Simulation summary

PBEsol+D3(BJ) run on InGeP (No. 156) finished: volume per atom = 23.9 Å^3/atom
r²SCAN run on MgCd3S2Se2 (No. 160) finished: volume per atom = 21.0 Å^3/atom
r²SCAN run on Hf2Si3C2Ge3 (No. 160) finished: volume per atom = 17.8 Å^3/atom
r²SCAN run on Y6NbSe12 (R-3), -3% biaxial strain in the (0001) plane finished: volume per atom = 26.0 Å^3/atom
GGA-PBEsol run on AgCu2Bi4 (No. 166), P = 1.5 GPa finished: volume per atom = 23.4 Å^3/atom
r²SCAN run on Ba2Nb5O9 (No. 123), ε_biax = +3% in the (001) plane finished: volume per atom = 13.9 Å^3/atom [measured: unstrained Ba2Nb5O9 (P4/mmm): volume = 13.29 Å³/atom (diffraction)]
SevenNet-l3i5 (machine-learned potential) run on SnSiO4 (No. 65) finished: volume per atom = 10.1 Å^3/atom
r2SCAN+D3(BJ) run on AgAuS (Ima2), P1 order with 50% unlike pairs finished: volume per atom = 22.2 Å^3/atom
GGA-PBEsol run on double perovskite Ba2DySbO6 finished: volume per atom = 14.9 Å^3/atom [measured: volume = 14.98 Å³/atom (diffraction)]
PET-OMAD-S (machine-learned potential) run on Zn2Si2SbPAs2 (C2) finished: volume per atom = 21.9 Å^3/atom
r²SCAN run on KAg2PCl6 (No. 146), ε_biax = +2% in the (0001) plane finished: volume per atom = 28.1 Å^3/atom
HISS run on MgNi2 (No. 62) finished: volume per atom = 12.2 Å^3/atom [measured: MgNi2 (P63/mmc): volume = 13.29 Å³/atom (diffraction)]